Computed values

Formula	Space group	Functional	Remark	Formation energy [eV per atom]	measured
ordered Hf0.25Zr0.25Ti0.5S2	P1	PBE	-	-1.25	-
BiCuSeO	P4/nmm	PBE	-	-0.66	-
SbP	Aem2	PET-OMat-S (machine-learned potential)	doubtful: it includes the strain energy of another functional's geometry	0.24	-
Fe4AsP	P4mm	MACE-MPA-0 (machine-learned potential)	not the ground state	-0.19	-
Mn2P2As3Br2Cl	Cm	PBE	doubtful: it includes the strain energy of another functional's geometry	-0.21	-
YCl3	C2/m	LDA	doubtful: it includes the strain energy of another functional's geometry	-2.50	formation enthalpy = -982 kJ/mol (298 K)
Ge3N4	P31c	PBE	-	0.01	Ge3N4 (phase not stated): formation enthalpy = -65.3 kJ/mol (298 K)
Cs2NbSbW2O12	C2/m	r2SCAN	-	-2.37	-
IrPtCoAl3	P4mm	PBEsol	-	-0.83	-
W2S5O	I4/mmm	revTPSS	doubtful: it includes the strain energy of another functional's geometry	-0.21	-
TiNbAl6	C2/m	PET-OMAD-S (machine-learned potential)	-	-0.41	-
WMoS2Se2	Pm	r2SCAN+D3(BJ)	-	-0.85	-
MnCoFe5Ni	P4/mmm	r2SCAN	doubtful: it includes the strain energy of another functional's geometry	-0.03	-
Ga3PAs2	Imm2	PBE	-	-0.37	-
SbSI	P21/m	r2SCAN	doubtful: it includes the strain energy of another functional's geometry	-0.42	SbSI (phase not stated): formation enthalpy = -25.4 kcal/mol (vapour pressure measurement)
ordered Cs0.75Rb0.25Br0.5I0.5	I4mm	PET-OMat-S (machine-learned potential)	-	-1.73	-
rock-salt SnSe	Fm-3m	SCAN	-	-0.37	SnSe (Pnma): formation enthalpy = -21.5 kcal/mol (298 K)
ordered Sn0.5Ge0.5Se0.5Te0.5	Pmc21	rev-vdW-DF2	-	-0.22	-
wurtzite HgS	P63mc	PET-OMat-S (machine-learned potential)	-	-0.12	HgS (phase not stated): formation enthalpy = -58.16 kJ/mol (298 K)
ordered In0.2Ga0.8P	Imm2	PBE	-	-0.37	-
wurtzite CdSe	P63mc	MACE-MPA-0 (machine-learned potential)	-	-0.64	formation enthalpy = -32.6 kcal/mol (300 K)
Hf2AlRu3	P-3m1	r2SCAN	-	-0.88	-
LuN	Fm-3m	PET-OMat-S+D3(BJ) (machine-learned potential)	-	-2.10	formation enthalpy = -72.2 kcal/mol, or -1.57 eV/atom (NaCl type)
SnPbPBr	P2/m	r2SCAN	-	-0.40	-
HfSnTeS3	Pm	PBE+D3(BJ)	-	-0.90	-
TiV7Al4C4	Pm	PBEsol	-	-0.60	-
Cu3TaSe4	P-43m	r2SCAN	doubtful: it includes the strain energy of another functional's geometry	-0.60	-
CsICl2	R-3m	PET-MAD-S 1.6 (machine-learned potential)	-	-1.38	formation enthalpy = -511 kJ/mol (powder, reaction calorimetry with aqueous silver nitrate)
Sb2S3	Pnma	LDA	doubtful: it includes the strain energy of another functional's geometry	-0.37	formation enthalpy = -36 kcal/mol (298 K)
NbVP2	Imm2	PET-MAD-S 1.6 (machine-learned potential)	-	-0.99	-
ordered Sn0.5Ge0.5S0.5Te0.5	Cm	PET-MAD-S 1.6 (machine-learned potential)	-	-0.21	-
BaSrHfPbO6	Pmmm	PBEsol	-	-2.61	-